At the r2SCAN+rVV10 level, BaB2P4 [C2, #5] (remark: without LO-TO splitting) shows a highest Γ-point phonon frequency of 693 cm⁻¹.
At the HSE06+D3 level, MoO3 [P21, #4] (remark: without LO-TO splitting) shows a highest Γ-point phonon frequency of 1048 cm⁻¹. In experiments on MoO3 (Pnma), the highest zone-centre phonon is 1000 cm⁻¹ (298 K, b_u Mo-O1 stretch, infrared spectroscopy).
At the r2SCAN+rVV10 level, Cs2TeI6 [Fm-3m, #225] (remark: without LO-TO splitting) shows a highest Γ-point phonon frequency of 160 cm⁻¹.
At the r²SCAN level, HgAs2O6 [P-31m, #162] (remark: without LO-TO splitting) shows a highest Γ-point phonon frequency of 731 cm⁻¹.
At the r2SCAN+rVV10 level, rhombohedral Bi2Se3 [R-3m] (remark: without LO-TO splitting) shows a highest Γ-point phonon frequency of 183 cm⁻¹. Experiment gives Bi2Se3 (R-3m) a highest zone-centre phonon of 173 cm⁻¹ (Raman).
At the r2SCAN+rVV10 level, Mg3B2C4N4 [C2/m, #12] (remark: without LO-TO splitting) shows a highest Γ-point phonon frequency of 1966 cm⁻¹.
According to r²SCAN, langbeinite-type W3Mg2Cs2O12 (remark: without LO-TO splitting) has a highest Γ-point phonon frequency of 988 cm⁻¹.
According to r²SCAN, LuBaRbF6 [P312, #149] (remark: without LO-TO splitting) has a highest Γ-point phonon frequency of 478 cm⁻¹.
At the r²SCAN level, Sc8O11 [P-1, #2] (remark: without LO-TO splitting) shows a highest Γ-point phonon frequency of 672 cm⁻¹.
According to r2SCAN+rVV10, CaBaNCl [R3m, #160] (remark: without LO-TO splitting) has a highest Γ-point phonon frequency of 418 cm⁻¹.
At the r²SCAN level, NaKB2O4 [R-3, #148] (remark: without LO-TO splitting) shows a highest Γ-point phonon frequency of 1560 cm⁻¹.
At the r²SCAN level, SbBO3 [P21/c, #14] (remark: without LO-TO splitting) shows a highest Γ-point phonon frequency of 1389 cm⁻¹.
At the r²SCAN level, ScLiS2 [I41/amd, #141] (remark: without LO-TO splitting) shows a highest Γ-point phonon frequency of 301 cm⁻¹.
According to r²SCAN, CsBF4 [I4/mcm] (remark: without LO-TO splitting) has a highest Γ-point phonon frequency of 1069 cm⁻¹.
At the HSE level, AlCN2F [Pmmm, #47] (remark: without LO-TO splitting) shows a highest Γ-point phonon frequency of 2216 cm⁻¹.
According to HSE, NaMoO3F [Pnma] (remark: without LO-TO splitting) has a highest Γ-point phonon frequency of 1060 cm⁻¹.